{"formula": "AgAuZr2", "sg": "#65", "case": "on the lattice of Zr2AuZn", "xc": "r2SCAN", "lowest optical phonon at the zone centre (negative if imaginary) [cm⁻¹]": 83.11}
{"formula": "HgCdMg2Se4", "sg": "#82", "xc": "AM05", "bulk modulus [GPa]": 50}
{"formula": "Bi2SnGaZnSb", "sg": "#44", "xc": "HSE06", "volume [Å³ per atom]": 32.9}
{"formula": "Ni2W", "sg": "#71", "xc": "LDA", "lowest optical phonon at the zone centre (negative if imaginary) [cm⁻¹]": 146.5}
{"formula": "Si7C", "sg": "#25", "case": "-1.6% uniaxial strain along [100]", "xc": "MEAM (force field)", "energy relative to the unstrained cell [meV/atom]": 2.305, "uniaxial stress, positive in tension [GPa]": -2.606}
{"formula": "Ta3C2Si", "sg": "#194", "xc": "r2SCAN+SOC", "volume [Å³ per atom]": 12.8}
{"formula": "AgRuTiY", "sg": "#99", "xc": "r2SCAN", "density [g/cm³]": 7.697, "mean distance to the nearest neighbour [Å]": 2.772, "lattice constant a [Å]": 3.208, "lattice constant c [Å]": 7.245, "mean distance from the Ti site to its 13 nearest neighbours [Å]": 2.920}
{"formula": "HfTiZrS6", "sg": "#8", "xc": "rVV10", "volume [Å³ per atom]": 21.9}
{"formula": "Cs2SrMg2S4", "sg": "C2/m", "xc": "SevenNet-l3i5 (machine-learned potential)", "lowest optical phonon at the zone centre (negative if imaginary) [cm⁻¹]": 35.90}
{"formula": "CuAu-I ordered GaInAs2", "sg": "#115", "case": "+3% uniaxial strain along [001]", "xc": "HSE06", "volume [Å³ per atom]": 25.8}
{"formula": "HfBaN2", "sg": "#129", "xc": "HSE06", "computed smallest direct gap [eV]": 2.318, "experimental value": "smallest direct gap 2.18 eV (298 K, diffuse reflectance)"}
{"formula": "Zn2Cu2MgSr", "sg": "#164", "xc": "PBEsol", "bulk modulus [GPa]": 59}